Computed values

When MnRh5Ga6 (space group #71) is calculated with PET-OMat-S (machine-learned potential), the modulus of rigidity (Hill average) is 64.28 GPa, the isotropic Young's modulus in the Voigt–Reuss–Hill (VRH) scheme is 172.1 GPa, the Poisson's ratio (Voigt–Reuss–Hill average) is 0.339, the longitudinal wave speed cL in a polycrystal is 5.143 km/s, the polycrystalline shear wave velocity is 2.539 km/s and the Debye characteristic temperature from elastic data is 354.6 K.

When LiAg2TaSe4 (space group Ima2) is calculated with GGA-PBEsol, the total energy with respect to the P-42m-ordered phase is 212.3 meV/atom.

When Hg2Be3Se3Te2 (space group #8) is calculated with r²SCAN, the calculated band-gap energy is 0.82 eV.

When BeCuGaS3 (space group #9) is calculated with r²SCAN, the calculated band-gap energy is 2.06 eV.

When Co3Ru (space group #187) is calculated with GGA-PBEsol, the ρ is 10.31 g cm⁻³, the average nearest-neighbour interatomic distance is 2.447 Å, the unit-cell parameter a is 2.551 Å, the c lattice constant is 7.939 Å and the Ru-site bond length averaged over the 12 nearest neighbours is 2.537 Å.

We ran SevenNet-0 (machine-learned potential) on Co3PtCu (space group #160) (under 2.5 GPa) and found that its average volume per atom is 12.2 Å3/atom.

We ran optB88-vdW on N-Nb2O5 and found that its calculated lowest direct band-gap energy E_dir is 2.281 eV. Experimentally, Nb2O5 (orthorhombic T-phase, Pbam) has a band gap of 3.42 eV (powder, UV-vis spectroscopy).

We ran r2SCAN+rVV10 on Ti12CO3N2 (space group Cmm2) (at 2.5 GPa) and found that its average DOS within approximately ±0.4 eV of the Fermi level is 0.503 states/eV per atom.

When TiCoCu (space group #63) is calculated with MACE-MPA-0 (machine-learned potential), the formation energy from the elements is -0.26 eV/atom.

We ran r²SCAN on PdAuAl2 (space group #164) and found that its average volume per atom is 17.4 Å3/atom.

When MgBi2O6 (space group P-421m) is calculated with GGA-PBEsol, the average volume per atom is 13.2 Å3/atom.

We ran PET-OMAD-S (machine-learned potential) on Ca2Ag (space group #189) and found that its Debye characteristic temperature from elastic data is 208.4 K.

We ran GGA-PBEsol on Sr4Al5Sn (space group #38) and found that its bulk modulus B0 is 34 GPa.

We ran DFT-LDA on Co4Fe3Pd (space group #187) and found that its average DOS within approximately ±0.2 eV of the Fermi level is 1.717 states/eV per atom, its spin polarization P close to the Fermi level is -6.77 % and its largest local magnetic moment (spin contribution) is 2.173 μ_B.

We ran r²SCAN on IrNiCu2 (space group C2/m) (+2% biaxial strain in the (100) plane, other dimensions held) (remark: doubtful) and found that its strain energy is 16.04 meV/atom.

We ran SevenNet-0+D3(BJ) (machine-learned potential) on orthorhombic CrI2 (remark: doubtful: it relaxed to a cell whose proportions differ from the given one's by over 8%) and found that its bulk modulus B0 is 24 GPa.

When MnRh2Ga (space group #225) is calculated with HSE (remark: doubtful: it includes the strain energy of another functional's geometry), the formation energy from the elements is -0.85 eV/atom.

When Nb2MoVS8 (space group #25) is calculated with r2SCAN+D3(BJ)-ATM (remark: doubtful), the spin polarization P close to the Fermi level is -23.15 %.

When TaNbCr2Mo2 (space group Imm2) is calculated with WC, the average DOS within approximately ±0.2 eV of the Fermi level is 1.151 states/eV per atom.

We ran GGA-PBEsol on Mn2GeAl (space group #123) and found that its M_orb for the most magnetic atomic species is 0.029 μ_B.

When Na5HF4 (space group #12) (+1% biaxial strain in (010), no Poisson relaxation) is calculated with DFT-LDA, the calculated lowest direct band-gap energy E_dir is 4.813 eV.

We ran HSE on β-MoB (space group #63) ((100) in-plane biaxial strain of +0.5%) and found that its calculated band-gap energy is 0.00 eV. Experiment gives unstrained MoB (β, Cmcm) a band gap of 0 eV (metallic, no gap).

We ran DFT-LDA on ZrCoNiCu (space group #47) and found that its formation energy from the elements is -0.30 eV/atom.

We ran SOGGA on CoPd2Ni4 (space group #160) (remark: doubtful: it includes the strain energy of another functional's geometry) and found that its formation energy from the elements is 0.09 eV/atom.